crystal; space group; system; method; remark; result; observed
GeSi11; P-4m2; -; GFN1-xTB (tight binding); -; "computed widest band gap in the vicinity of the Fermi level 0.430 eV; computed occupied-unoccupied gap 0.430 eV"; -
wurtzite AlN; P63mc; -; HSE06@PBE; -; "computed widest band gap in the vicinity of the Fermi level 5.390 eV; computed occupied-unoccupied gap 5.390 eV"; band gap 6.1 eV
SbSeI; P21/c; neutral Se-on-I antisite, 36-atom cell; PBE0; -; "computed widest band gap in the vicinity of the Fermi level 1.481 eV; computed occupied-unoccupied gap 0.926 eV; largest atomic spin magnetic moment 0.359 Bohr magnetons"; undoped SbSeI (Pnma): band gap 1.71 eV
Zn5Mg3S8; Pm; -; LDA; -; "computed widest band gap in the vicinity of the Fermi level 2.088 eV; computed occupied-unoccupied gap 2.088 eV"; -
SnCdSi2O7; C2; In substituting for Si (InSi), 1 of 6 replaced; LDA; -; "computed widest band gap in the vicinity of the Fermi level 2.298 eV; computed occupied-unoccupied gap 0.000 eV"; -
ZrHf2S2Se4; -; nanosheet; PBE; -; "computed widest band gap in the vicinity of the Fermi level 0.631 eV; computed occupied-unoccupied gap 0.631 eV"; -
SnSi3O8; C2/m; Ge substituting for Si (GeSi) (site 1 of 2), 1 of 9 replaced; PBE; -; "computed widest band gap in the vicinity of the Fermi level 2.735 eV; computed occupied-unoccupied gap 2.735 eV"; -
silica; Pna21; Sb substituting for Si (SbSi), doped with 25% antimony; mBJ; -; "computed widest band gap in the vicinity of the Fermi level 2.742 eV; computed occupied-unoccupied gap 2.266 eV"; undoped SiO2 (hexagonal, P3121): band gap 8.9 eV (direct)
ZnSnSe2; Pm; Au substituting for Sn, 1 in 8; PBE; -; "computed widest band gap in the vicinity of the Fermi level 0.313 eV; computed occupied-unoccupied gap 0.000 eV"; -
ZnSiCl6; R-3; -; r2SCAN; -; "computed widest band gap in the vicinity of the Fermi level 2.900 eV; computed occupied-unoccupied gap 2.900 eV"; -
AlGaCu2Se4; I-4; neutral interstitial Se (Se_i), supercell of 40 atoms; r2SCAN; -; "computed widest band gap in the vicinity of the Fermi level 1.006 eV; computed occupied-unoccupied gap 1.006 eV"; undoped CuAl0.5Ga0.5Se2 (alloy): band gap 2.21 eV (single crystal, 10 K, from A exciton series, wavelength-modulated reflectivity)
rock-salt strontium sulfide; -; Ba substituting for Sr (BaSr), 1 of 16 replaced; HSE06; -; "computed widest band gap in the vicinity of the Fermi level 3.451 eV; computed occupied-unoccupied gap 3.451 eV"; undoped SrS (Fm-3m): band gap 4.1 eV (298 K)
3R-gallium selenide; -; -1.5% biaxial strain in the (0001) plane; LDA; -; "computed widest band gap in the vicinity of the Fermi level 0.929 eV; computed occupied-unoccupied gap 0.929 eV"; unstrained GaSe (R3m): band gap 2.0 eV
tungsten diselenide; P63/mmc; -4.5% biaxial strain in the (0001) plane; PBE0; -; "computed widest band gap in the vicinity of the Fermi level 1.927 eV; computed occupied-unoccupied gap 1.927 eV"; WSe2 (P63/mmc): band gap 1.2 eV (n-type)
CrOCl; Pmmn; neutral O interstitial, 24-atom cell; HSE06; -; "computed widest band gap in the vicinity of the Fermi level 3.389 eV; computed occupied-unoccupied gap 3.389 eV; total magnetization of the cell 24 Bohr magnetons; largest atomic spin magnetic moment 2.914 Bohr magnetons"; undoped CrOCl (Pmmn): band gap 3.2 eV
AlGaN2; P3m1; -; rSCAN; -; "computed widest band gap in the vicinity of the Fermi level 3.065 eV; computed occupied-unoccupied gap 3.065 eV"; -
Al3PAs2; P3m1; -; AM05; -; "computed widest band gap in the vicinity of the Fermi level 1.372 eV; computed occupied-unoccupied gap 1.372 eV"; -
Na5Cl4Br; C2/m; Li substituting for Na (site 3 of 3), 1 in 15; r2SCAN+rVV10; -; "computed widest band gap in the vicinity of the Fermi level 5.054 eV; computed occupied-unoccupied gap 5.054 eV"; -
Al3GaN4; Pm; Mg substituting for Al (MgAl) (site 1 of 3), 1 of 12 replaced; r2SCAN+D4; -; "computed widest band gap in the vicinity of the Fermi level 4.008 eV; computed occupied-unoccupied gap 0.000 eV"; Al0.75Ga0.25N (alloy, wurtzite, P63mc): band gap 5.25 eV (film, 300 K, deep-UV photoluminescence)
HfSiC2; R3m; biaxially strained by +2.25% in the ordered crystal's own (0001) plane; HSE06; -; "computed widest band gap in the vicinity of the Fermi level 2.134 eV; computed occupied-unoccupied gap 2.134 eV"; -
SnSiS2Se2; C2; neutral S vacancy, under +3% of biaxial strain in the (001) plane ({110} on the underlying tetragonal axes), 30-atom cell; HSE06@PBE; -; "computed widest band gap in the vicinity of the Fermi level 2.404 eV; computed occupied-unoccupied gap 2.404 eV"; -
Al3Ga2P2As3; Cm; Si substituting for Al (SiAl) (site 3 of 3), doped with 11.1% silicon; PBEsol; -; "computed widest band gap in the vicinity of the Fermi level 1.321 eV; computed occupied-unoccupied gap 0.000 eV"; -
ZrHfSe4; I-4m2; neutral Hf monovacancy (VHf), supercell of 30 atoms; r2SCAN0; doubtful: the moment doesn't fit the electron count, so bands are partly filled on this k-mesh; "computed widest band gap in the vicinity of the Fermi level 0.575 eV; computed occupied-unoccupied gap 0.000 eV; total magnetization of the cell 1 Bohr magnetons; largest atomic spin magnetic moment 0.214 Bohr magnetons"; -
NbGaC2; P63mc; -; PBE+rVV10L; -; "computed widest band gap in the vicinity of the Fermi level 0.337 eV; computed occupied-unoccupied gap 0.337 eV"; -
stannous fluoride; P41212; Ga substituting for Sn (GaSn), 1 of 8 replaced; HSE06@PBE; doubtful; computed widest band gap in the vicinity of the Fermi level 1.737 eV; -
NbTaO5; Pm; -; PBE; -; "computed widest band gap in the vicinity of the Fermi level 1.833 eV; computed occupied-unoccupied gap 1.833 eV"; -
AlSc2InN4; I4/mmm; S substituting for N (next to 1 Al, 1 In and 4 Sc), 1 in 16; LDA; -; "computed widest band gap in the vicinity of the Fermi level 0.428 eV; computed occupied-unoccupied gap 0.000 eV"; -
sodium orthovanadate; I-42m; Mo substituting for vanadium (Mo_V), doped at 1 in 4, biaxially strained by +2.4% in the (001) plane; PBE; -; "computed widest band gap in the vicinity of the Fermi level 3.286 eV; computed occupied-unoccupied gap 0.394 eV"; -
CuAu-ordered Ga2PAs; P-4m2; neutral Ga-on-As antisite, 32-atom cell; PBEsol; doubtful: the moment doesn't fit the electron count, so bands are partly filled on this k-mesh; "computed widest band gap in the vicinity of the Fermi level 0.465 eV; computed occupied-unoccupied gap 0.000 eV"; undoped GaP0.5As0.5 (alloy, F-43m): band gap 2.05 eV
PbGeSTe; R3m; -; r2SCAN; -; "computed widest band gap in the vicinity of the Fermi level 0.887 eV; computed occupied-unoccupied gap 0.887 eV"; -
Al3Ga3AsP5; P1; -; PBEsol; -; "computed widest band gap in the vicinity of the Fermi level 1.497 eV; computed occupied-unoccupied gap 1.497 eV"; -
AlInMgO4; R3m; -; r2SCAN; -; "computed widest band gap in the vicinity of the Fermi level 3.280 eV; computed occupied-unoccupied gap 3.280 eV"; -